orthorhombic As2O5: theory against experiment

### Formation energy
| source | value | notes |
|---|---|---|
| lab | -221.1 kcal/mol, or -1.37 eV/atom | formation enthalpy, 298 K |
| lab | -924.9 kJ/mol, or -1.369 eV/atom | formation enthalpy |
| lab | -918 kJ/mol, or -1.359 eV/atom | formation enthalpy, 298 K |
| SCAN | -1.208 eV/atom | calculated |
| DFT-HSE06 | -1.142 eV/atom | calculated |
| optB88-vdW | -1.178 eV/atom | calculated |
| DFT (LDA) | -1.399 eV/atom | calculated |
| DFT-r2SCAN | -1.209 eV/atom | calculated |
| vdW-DF3-opt2 | -1.189 eV/atom | calculated |
| RPBE | -0.881 eV/atom | calculated |
| MS2 | -1.249 eV/atom | calculated |
| r2SCANh | -1.215 eV/atom | calculated |
| DFT-PBE | -1.055 eV/atom | calculated |
| LAK | -1.228 eV/atom | calculated |
| DFT-PBEsol | -1.18 eV/atom | calculated |
| PBE0 | -1.127 eV/atom | calculated |
| r2SCAN0 | -1.23 eV/atom | calculated |

### Volume
| source | value | notes |
|---|---|---|
| lab | 12.07 Å³/atom | diffraction |
| lab | 12.07 Å³/atom | diffraction |
| AM05 | 12.4 Å³/atom | calculated |
| DFT-PBEsol | 12.34 Å³/atom | calculated |
| PBE0 | 12.25 Å³/atom | calculated |
| HSEsol | 11.97 Å³/atom | calculated |
| SCAN | 12.15 Å³/atom | calculated |
| DFT-HSE06 | 12.2 Å³/atom | calculated |
| r2SCAN+D3 | 12.1 Å³/atom | calculated |
| r2SCAN+D4 | 12.1 Å³/atom | calculated |
| DFT-r2SCAN | 12.24 Å³/atom | calculated |
| DFT (LDA) | 11.95 Å³/atom | calculated |
| RPBE | 13.19 Å³/atom | calculated |
| PET-OMat (a learned potential that was trained on PBE), at its own relaxed structure and not DFT's | 12.89 Å³/atom | calculated |
| PET-OMATPES (a learned potential that was trained on r2SCAN), at its own relaxed structure and not DFT's | 12.28 Å³/atom | calculated |
| optB86b-vdW | 12.39 Å³/atom | calculated |

### Bulk modulus
| source | value | notes |
|---|---|---|
| lab | 78.1 GPa | - |
| DFT-r2SCAN | 96.9 GPa | calculated |
| r2SCAN+rVV10 | 98 GPa | calculated |

### Cohesive energy
| source | value | notes |
|---|---|---|
| lab | 4.0329 eV per atom | 0 K |
| lab | 4.32 eV per atom | - |
| diffusion Monte Carlo on cohesion (with LDA's fixed nodes) | 4.11 eV/atom | calculated |
| RPA, on the r2SCAN structure | 3.9 eV/atom | calculated |
| r2SCAN+rVV10 | 4.17 eV/atom | calculated |
| DFT-r2SCAN | 4.06 eV/atom | calculated |
| diffusion Monte Carlo, on the r2SCAN structure | 4.14 eV/atom | calculated |

### Debye temperature
| source | value | notes |
|---|---|---|
| lab | 240 K | calorimetric, Debye fit near T = 0.3 theta |
| DFT-r2SCAN | 464 K | calculated |